tetragonal SnGaRh₂Y (P4/nmm, no. 129) was studied in PBEsol, where its B_0 equals 134 GPa.
Within HSE06, orthorhombic AlZnHf₂ (Pmmm, no. 47) is found to have a B_0 of 110 GPa.
rhombohedral BiCaBaBr (R3̄m, no. 166) was studied in r2SCAN, where its B_0 equals 28 GPa.
rhombohedral Al₃Zn₃Ag₂ (R32, no. 155) was studied in PET-OMat-S (machine-learned potential), where its B_0 equals 77 GPa.
Within HSE06, tetragonal ordered Mg₀.₅Zn₁.₅LaAl₂ (P4̄m2, no. 115) is found to have a B_0 of 68 GPa.
Within HSE06, tetragonal CoLaSb (I4₁md, no. 109) (remark: doubtful: it relaxed to a cell whose proportions differ from the given one's by over 8%) is found to have a B_0 of 90 GPa.
orthorhombic ordered In₀.₇₅Al₀.₂₅P₀.₅Sb₀.₅ (Amm2, no. 38) was studied in PBEsol, where its B_0 equals 56 GPa.
Within PET-OMAD-S (machine-learned potential), rhombohedral B₅P₂AsSb₂ (R3m, no. 160) (R3m site ordering, fraction of unlike pairs = 12%) is found to have a B_0 of 129 GPa.
Ba5BiAsO2 (Cm) was studied in SevenNet-0+D3(BJ) (machine-learned potential), where its B_0 equals 30 GPa.
Measurements on SiO2 (rutile type, P42/mnm) find a bulk modulus of 306 GPa (single crystal, Brillouin scattering). Within r2SCAN+D3(BJ), trigonal SiO₂ (P3̄m1, no. 164) is found to have a B_0 of 100 GPa.
Within PET-OMat-S (machine-learned potential), triclinic AlZnCu₄ (P1̄, no. 2) is found to have a B_0 of 124 GPa.
Within PET-OMat-S (machine-learned potential), tetragonal InCu₂Zr₅ (I4/mmm, no. 139) is found to have a B_0 of 97 GPa.